DFT (PBE) run on As1 In4 P1 Sb2 in P4̄2m finished: atomic volume = 31.8 Å³/atom
r2SCAN meta-GGA run on Ba2ZrTiO6 in Pmm2, neutral O interstitial, 40-atom cell finished: theoretical largest eigenvalue gap in the neighborhood of the Fermi level = 2.874 eV, theoretical energy of the lowest unoccupied state relative to the highest occupied state = 2.874 eV [experiment: undoped Ba2ZrTiO6 (alloy, Pm-3m): band gap = 3.3 eV (diffuse reflectance)]
SevenNet-0 (machine-learned potential) run on Hf1 O8 Ti1 Zr2 in C222 finished: atomic volume = 14.0 Å³/atom
PBE+D3(BJ) run on PdZrWS6 in Cm finished: a-axis length = 11.36 Å, b lattice parameter = 3.260 Å, length of lattice vector c = 9.802 Å
r2SCAN+D4 run on periclase (MgO), (110)-oriented surface, 10.4 Å film finished: IP = 4.82 eV [experiment: MgO (Fm-3m): ionisation energy = 6.7 eV (MIES)]
PBE+D3(BJ) run on Mo4S5Se3 in P3m1, Sb substituting for Se (site 3 of 3), 1 in 9 finished: a-axis length = 3.197 Å, length of lattice vector c = 24.72 Å, average of the 3 shortest interatomic distances from the doping site = 2.776 Å, change in average atomic volume = 0.421 %
DFT (PBEsol) run on Cs3 H4 Rb1 in Pm3̄m finished: ε_∞ (isotropic average) = 3.212
DFT (PBEsol) run on D03 Fe₃Ga in Fm3̄m finished: E_form = -0.11 eV/atom
PBEsol+D3(BJ) run on antifluorite Be2B in Fm-3m, (111) surface, 10.6 Å film finished: theoretical bandgap = 0.00 eV
rev-vdW-DF2 run on Ga1 In1 S1 Se1 in Cm, two-dimensional crystal, 1 layer finished: electron affinity (EA) = 4.57 eV
DFT (PBE) run on Cd1 Hg2 Te3 in P3m1, iodine on the tellurium site (I_Te) (next to 4 Hg), 1 in 12 finished: substitution energy E_sub = 0.02 eV
HSE06@PBE run on Ag2 Cl6 Re1 in R3̄, two-dimensional crystal, 2 layers finished: IP = 7.20 eV
DFT-LDA run on ilmenite NaSbO₃ in R3̄ finished: theoretical bandgap = 2.84 eV [experiment: band gap = 3.6 eV (ilmenite)]
PET-OMAD-S (machine-learned potential) run on TaNbC2 in R-3m, (11-20) surface, 9.4 Å film finished: surface energy σ = 3.32 J/m2
revPBE run on In1 N4 Y3 in Pmmm finished: E_form = -1.30 eV/atom
DFT (PBE) run on Se3 Te5 W4, two-dimensional crystal (remark: doubtful: it includes the strain energy of another functional's geometry) finished: E_mix (reference: WTe₂ and WSe₂ sheets of the same type) = -0.324 meV atom⁻¹
r2SCAN meta-GGA run on Ga4P3As in Amm2, Zn substituting for Ga (next to 2 As and 2 P), 1 in 16 finished: substitution energy E_sub = 0.92 eV
PET-MAD-S 1.6 (machine-learned potential) run on C1 Ge3 Si2 in Imm2 finished: lowest zone-center optical phonon frequency (negative if imaginary) = 96.58 1/cm
DFT (PBE) run on Mo1 O4 Si1(100) in Cmmm, 9.5 Å film finished: D(E) averaged from about 0.2 eV below to about 0.2 eV above E_F = 0.214 states/eV per atom
DFT (PBEsol) run on In, (110)-oriented film, about 10 Å thick, with Li for the outermost In finished: D(E) averaged from about 0.2 eV below to about 0.2 eV above E_F = 0.417 states/eV per atom
PBE0@PBE run on Al2 In1 N4 Y1(112̄0) in P3m1, 5.1 Å film finished: theoretical smallest direct gap = 2.523 eV
DFT (PBEsol) run on L12 Fe₃Ge finished: D(E) averaged from about 0.2 eV below to about 0.2 eV above E_F = 0.773 states/eV per atom, average band velocity magnitude at E_F = 2.488 10⁵ m/s, spin polarisation of the electronic states near the Fermi level = -58.76 %, maximum local spin moment = 2.157 μ_B [experiment: ordered moment = 2.2 μB (for Fe, magnetization and Mossbauer spectroscopy)]
DFT (PBE) run on Ge2 Sb1 Sc1 Se5, two-dimensional crystal finished: a-axis length = 3.985 Å, vertical distance between the top and bottom atoms = 13.13 Å
MACE-MPA-0 (machine-learned potential) run on Ge3 Hf1 O8 in P2/m finished: atomic volume = 10.4 Å³/atom